Computed values

Calculations on C8H18N2Te4 in C2/m, #12 (at a pressure of 2 GPa) with HSE06+D3(BJ) yield a calculated lowest direct bandgap of 1.010 eV and a hole effective mass (harmonic mean over directions) of 3.011 mₑ.
With hybrid DFT (HSE06), we obtain for enargite-type Cu3PSe4 (remark: doubtful: the result may owe much to the strain of another method's geometry) a calculated lowest direct bandgap of 1.133 eV. When it is measured, the band gap is 1.35 eV (optical band gap).
With DFT (r2SCAN), we obtain for Mg3Sc2O6 in R3m, #160 a calculated lowest direct bandgap of 3.252 eV.
Calculations on CsH3Cd2S2O10 in C2/m, #12 with hybrid DFT (HSE06) yield a calculated lowest direct bandgap of 5.072 eV.
Calculations on C14H8ClNO2 in P212121, #19 with r²SCAN+D3(BJ) yield a calculated lowest direct bandgap of 2.010 eV.
With DFT-LDA, we obtain for C6H12O6Re2S2 in P-1, #2 a calculated lowest direct bandgap of 2.021 eV.
Calculations on InGaP2 in P3m1 (-3% biaxial strain in the (0001) plane) with hybrid DFT (HSE06) yield a calculated lowest direct bandgap of 1.586 eV and a hole effective mass (harmonic mean over directions) of 0.309 mₑ. As measured, unstrained Ga0.5In0.5P (alloy, F-43m) has a band gap of 1.9 eV (298 K, direct, random alloy (disordered Ga/In)).
With DFT (r2SCAN), we obtain for CoPSe in P21/c (+2.4% biaxial strain in the (100) plane) a calculated lowest direct bandgap of 0.687 eV.